First-principles data

As measured, PdSb2 (Pa-3) has a volume of 22.45 Å³/atom (diffraction). With PET-OMat-S (machine-learned potential), we obtain for PdSb2 in C2/c a volume of 26.6 Å^3/atom.

With r2SCAN+SOC, we obtain for Pb2HfTiO6 in I4mm, tetragonal (external pressure of 7.5 GPa) (remark: doubtful) an electron band mass of 0.32 m0.

With SevenNet-l3i5 (machine-learned potential), we obtain for SrMg4Zr in P-6m2 a volume of 26.9 Å^3/atom.

With DFT (PBEsol), we obtain for Cu2HgSiSe4 in I-4, tetragonal (external pressure of 1 GPa) a dilatation ΔV/V of -1.358 %.

Experimentally, InNbO4 (P2/c) has a highest zone-centre phonon of 817 cm⁻¹ (powder, Raman spectroscopy). Calculations on InNbO4 in P-4m2, tetragonal with DFT (PBEsol) (remark: without LO-TO splitting) yield a top zone-centre optical mode of 651 cm^-1.

With AM05, we obtain for Hf2Si2PI in P4mm, tetragonal (+2% uniaxial deformation along [001], cell otherwise fixed) (remark: doubtful) a DOS near EF (about ±0.2 eV) of 0.195 states/eV per atom.

Calculations on InGa4YN6 in P3m1, trigonal with MACE-MPA-0 (machine-learned potential) (remark: without LO-TO splitting) yield a top zone-centre optical mode of 654 cm^-1.

Calculations on Sr6SnPbO2 in P4/mmm, tetragonal (ordering with P4/mmm symmetry, 67% of pairs unlike) with PBE0 yield a calculated bandgap of 0.53 eV.

Calculations on NaCo3C in Amm2, orthorhombic with DFT (PBE) yield a ΔHf of 0.33 eV per atom.

Calculations on InGa2AlS6 in R3, rhombohedral with HSE06@PBE yield a calculated bandgap of 2.15 eV.

Calculations on La4LiGaO8 in C2/m, monoclinic with SevenNet-0+D3(BJ) (machine-learned potential) (remark: without LO-TO splitting) yield a top zone-centre optical mode of 640 cm^-1.

With HSEsol, we obtain for Ba2TiSnO6 in P4/mmm, tetragonal a calculated minimum vertical band gap of 3.457 eV.

With PBE+D3(BJ), we obtain for TaNbSSe3 in P3m1, trigonal (remark: doubtful) a DOS near EF (about ±0.4 eV) of 0.677 states/eV per atom.

Calculations on MgZn in Pm-3m (at 5 GPa) with DFT (LDA) yield a DOS near EF (about ±0.2 eV) of 0.302 states/eV per atom and a mean carrier speed at the Fermi energy of 12.87 10⁵ m/s.

With PBEsol+D3, we obtain for a 2D form of NaBiCl4 (+4% in-plane biaxial strain) a calculated minimum vertical band gap of 2.830 eV.

Calculations on InGaAl2S6 in Cm with DFT (r2SCAN) yield an electron band mass of 0.58 m0.

With DFT (PBE), we obtain for MgF2 in Pa-3 (at 5 GPa) an electron band mass of 0.51 m0.

Calculations on trirutile MgSb2O6 with DFT (PBEsol) yield a wavenumber of the lowest-lying optical phonon at the Brillouin zone centre (negative if imaginary) of 109.3 cm^-1.

Calculations on MgLaYO4 in I4mm, tetragonal (external pressure of 2 GPa) with DFT (LDA) yield a volume of 12.2 Å^3/atom.

Calculations on Ba2LaRuO6 in R-3 with PW91 (remark: not the ground state) yield a ΔHf of -2.46 eV per atom.

Calculations on Cu2ScAlO4 in P-3m1, trigonal with AM05 (remark: doubtful) yield a mh* (harmonic average over directions) of 2.055 m0.

Calculations on TiZrSe4 in P-3m1 with PET-MAD-S 1.6 (machine-learned potential) (remark: doubtful: it includes the strain energy of another functional's geometry) yield a ΔHf of -1.41 eV per atom.

Calculations on Sn2S3Se in Cm, monoclinic (Cm configuration) with DFT (LDA) (remark: doubtful: it includes the strain energy of another functional's geometry) yield a ΔE vs. P2/m order of 0.013 meV atom⁻¹.

With DFT (PBE), we obtain for CsTiTeSe in Pmm2, orthorhombic a calculated bandgap of 0.00 eV.

Calculations on In8SeSTe6 in Cmm2, orthorhombic (under uniaxial strain of +1% in the [001] direction) with PET-MAD-S 1.6 (machine-learned potential) yield an energy difference ΔE with respect to the unstrained lattice of 0.289 meV atom⁻¹ and a uniaxial stress σ (positive in tension) of 0.277 GPa.

Calculations on beta-MoB in Cmcm with DFT (PBE) yield a DOS near EF (about ±0.2 eV) of 0.439 states/eV per atom and a mean carrier speed at the Fermi energy of 5.854 10⁵ m/s.

With rev-vdW-DF2, we obtain for Pb2NiN2 in I4/mmm (at 4 GPa) a cell length a of 3.729 Å, a cell parameter along the c axis of 11.71 Å, a theoretical density of 10.22 g/cm³, a mean nearest-neighbor separation of 2.023 Å, a shortest Ni–neighbor distance in the first coordination shell of 1.764 Å and a longest center-to-vertex distance in the Ni coordination polyhedron of 1.764 Å.

With DFT (PBEsol), we obtain for Zn4Se3Te in P3m1, trigonal an electron band mass of 0.09 m0.

Calculations on WMoTe4 in P-6m2 (-1.5% biaxial strain in the (0001) plane) with DFT (LDA) yield an electron band mass of 0.42 m0.

With DFT (PBE), we obtain for CaF2-type NiSi2 a DOS near EF (about ±0.2 eV) of 0.304 states/eV per atom and a mean carrier speed at the Fermi energy of 6.850 10⁵ m/s.

Calculations on VAl in P4/mmm, tetragonal with DFT (LDA) yield a single-crystal elastic constant C44 of 134.2 GPa.

Experimentally, unstrained CuAl0.5Ga0.5O2 (alloy, R-3m) has a band gap of 2.84 eV (optical absorption). With WC, we obtain for Cu2AlGaO4 in P-3m1 (-2% biaxial strain in the (0001) plane) a calculated bandgap of 1.23 eV.